Calculated properties

compound; space group; case; method; remark; result; measured
Al2ScLaO6; R32; at a pressure of 7.5 GPa; DFT (PBEsol); -; "unit cell dimension a 5.192 Å; lattice constant c 12.66 Å; density 5.628 g/cm³; mean NN distance 1.937 Å; Sc-site bond length averaged over the 12 nearest neighbours 2.599 Å"; -
MoSSe; -; 2D form, +4.8% in-plane biaxial strain; revPBE; -; "energy relative to the unstrained structure 56.59 meV atom⁻¹; average in-plane stress (tensile positive) 5.735 N/m"; -
L12-ordered PdFe3; -; -; SevenNet-l3i5 (machine-learned potential); -; V/N 13 Å^3/atom; volume 13.91 Å³/atom (diffraction)
VHfN2; P4/mmm; uniaxial [100] strain of -2.4%; r2SCAN meta-GGA; not the ground state; net magnetic moment μ 0.5 Bohr magnetons per atom; -
Pd2SeS3; Pc; (001)-plane biaxial strain: +0.8%; rev-vdW-DF2; -; "density of states within about 0.4 eV of the Fermi energy 0.177 states/eV per atom; energy relative to the unstrained structure 0.835 meV atom⁻¹; half-trace of the in-plane stress tensor (compression negative) 0.973 GPa"; -
InAuSb2; P3m1; -; DFT (PBE); -; "density of states within about 0.2 eV of the Fermi energy 0.520 states/eV per atom; Fermi-surface average of vF 6.532 10⁵ m/s"; -
calcium fluoride (CaF2); P4/mmm; -; r2SCAN meta-GGA; doubtful: it includes the strain energy of another functional's geometry; formation energy per atom -4.0 eV/atom; CaF2 (fluorite, Fm-3m): formation enthalpy -4.198 eV/atom (298 K)
Ni2RuIrZr2Si4; C222; -; PET-OMat-S (machine-learned potential); -; "G_VRH 77.04 GPa; E_VRH 202.0 GPa"; -